{"formula": "RuMo3Nb4", "sg": "Pmmm, orthorhombic", "xc": "r²SCAN", "K_0 [GPa]": 231}
{"formula": "Li3Zn2SbO6", "sg": "C2/m", "xc": "r²SCAN", "K_0 [GPa]": 115}
{"formula": "AgCuZrTe3", "sg": "C2/m", "xc": "r²SCAN+rVV10", "K_0 [GPa]": 43}
{"formula": "Bi2Mg2Sr", "sg": "P-3m1, trigonal", "xc": "r²SCAN", "K_0 [GPa]": 37}
{"formula": "La3N2", "sg": "C2/m", "xc": "r²SCAN+rVV10", "K_0 [GPa]": 69}
{"formula": "VO2(B)", "xc": "r²SCAN+U+rVV10", "K_0 [GPa]": 185, "observed": "VO2 (C2/m): bulk modulus 129.1 GPa (nanostructure, X-ray diffraction in a diamond anvil cell)"}
{"formula": "BiPt2Sb", "sg": "P-6m2, hexagonal", "xc": "r²SCAN", "K_0 [GPa]": 127}
{"formula": "Sr3In4O9", "sg": "R32", "xc": "r²SCAN", "K_0 [GPa]": 128}
{"formula": "SmNaTe2", "sg": "R-3m, rhombohedral", "xc": "r²SCAN", "K_0 [GPa]": 31}
{"formula": "ordered CdTe0.5S0.5", "sg": "P-4m2, tetragonal", "xc": "r²SCAN+rVV10", "K_0 [GPa]": 51}
{"formula": "ScYO2", "sg": "R-3m, rhombohedral", "xc": "r²SCAN+rVV10", "K_0 [GPa]": 126}
{"formula": "AlMn4GeC2", "sg": "P-6m2, hexagonal", "xc": "r²SCAN+rVV10", "K_0 [GPa]": 175}